DFT results

Task: estimate the r2SCAN result for NaFe4As2 (No. 136).
Answer: shear modulus 47 GPa and Young's modulus 119 GPa

Task: estimate the r²SCAN+rVV10 result for the (001) surface of tellurite (tellurium dioxide).
Answer: semilocal electron affinity 3.33 eV and semilocal ionisation energy 5.93 eV

Q: What does r2SCAN give for MnFe3Pd5 (No. 5)?
A: The calculated band gap is 0.00 eV.

Q: What does r2SCAN give for Sc2CO (No. 141)?
A: The formation energy is -2.15 eV/atom.

Task: estimate the r²SCAN+rVV10 result for Th2BCl2 (R-3m).
Answer: volume 25.8 Å³/atom

Q: What does r2SCAN give for the CaHf15O31(11-3) surface (No. 1)?
A: The surface energy is 1.19 J/m2.

Task: estimate the band alignment in G0W0 (on r²SCAN's bands) result for the (0001) surface of InCrNbO7 (P-3).
Answer: ionisation energy by G0W0 9.84 eV and electron affinity by G0W0 at the most stable face 5.78 eV

Q: What does r2SCAN give for the MnGa3Nb11WO36(001) surface (No. 1) (remark: may be polar)?
A: The surface energy is 0.83 J/m2.

Q: What does r2SCAN give for NaCaSb (No. 216)?
A: The bulk modulus is 30 GPa.

Q: What does PBEsol give for Hf5TlB8Bi (No. 156)?
A: The shear modulus is 84 GPa and the Young's modulus is 206 GPa.

Q: What does HSE06 give for zinc tetrafluoroberyllate (No. 63)?
A: The calculated band gap is 7.62 eV.

Q: What does r²SCAN+rVV10 give for Cd16Te (P3) (no spin)?
A: The volume is 23.8 Å³/atom.

Q: What does r²SCAN+rVV10 give for CF2 (Pnma)?
A: The volume is 10.2 Å³/atom.

Task: estimate the r²SCAN+rVV10 with independent particles and HSE06's gap, at long wavelengths result for Li6MgTe4 (No. 63) (gap: HSE06, wavelength: 589, thickness: 500).
Answer: long-wave refractive index by independent particles 2.19 and long-wave birefringence by independent particles 0.022

Task: estimate the r²SCAN+rVV10 result for SrY2Ga2O7 (No. 139).
Answer: bulk modulus 165 GPa

Task: estimate the r2SCAN result for Ti2Mo2Au6N3 (No. 166).
Answer: volume 13.8 Å³/atom

Q: What does r²SCAN+rVV10 give for lithium carbide (No. 71)?
A: The volume is 11.5 Å³/atom.
Experimentally, Li2C2 (Immm) has a volume of 11.99 Å³/atom (diffraction).

Q: What does the RPA on the rivals' mixture (on r²SCAN's orbitals) give for Sc6WN8 (No. 225)?
A: The energy above the rivals' mixture by the RPA is 60 meV per atom.

Q: What does r²SCAN+rVV10 give for AgS3 (No. 5)?
A: The density is 3.96 g/cm³, the energy above competing phases is 105 meV/atom and the cohesive energy is 3.06 eV/atom.

Task: estimate the r2SCAN result for CaSc4O6 (No. 12).
Answer: magnetic moment 0.00 μB/atom

Q: What does r²SCAN+D4 give for CdP2O6N2H6 (No. 147)?
A: The formation energy is -1.37 eV/atom.

Q: What does r2SCAN give for TlScW2O8 (No. 15)?
A: The density is 8.17 g/cm³, the energy above competing phases is -7 meV/atom and the cohesive energy is 6.23 eV/atom.

Task: estimate the PBE0 result for La23RuO24(O2)12 (No. 6) (remark: the magnetic order is undecided).
Answer: largest atomic moment 1.75 μB and magnetisation 0.03 T

Task: estimate the r²SCAN+rVV10 result for VS2 (P31m).
Answer: formation energy -1.04 eV/atom